First-principles data

In experiments on Li2In2SiS6 (Cc), a = 12.074, b = 7.022, c = 12.08 Å (single crystal, 296 K, single-crystal diffraction, on the paper's own axes). According to vdW-DF2, Li2In2SiS6 in Cc has an a-axis lattice constant of 12.493 Å, a unit-cell parameter b of 7.177 Å, a unit-cell parameter c of 12.499 Å and an angle β between lattice vectors a and c of 110.43 °.
Measurements on Ta2Al (P42/mnm) find a = 9.828, c = 5.232 Å (Nb2Al type). According to AM05, sigma-Ta2Al has an a-axis lattice constant of 9.841 Å and a unit-cell parameter c of 5.156 Å.
In the lab, YAl2 (Fd-3m) shows a = 7.86 Å (MgCu2 type (C15)). At the PBE0 level, C15 YAl2 shows an a-axis lattice constant of 7.855 Å.
Experiment gives Zr5Ge3 (P63/mcm) a = 8.049, c = 5.613 Å (hexagonal Mn5Si3-type, powder, XRD Rietveld refinement). At the MS2 level, Zr5Ge3 in P63/mcm shows an a-axis lattice constant of 8.037 Å and a unit-cell parameter c of 5.582 Å.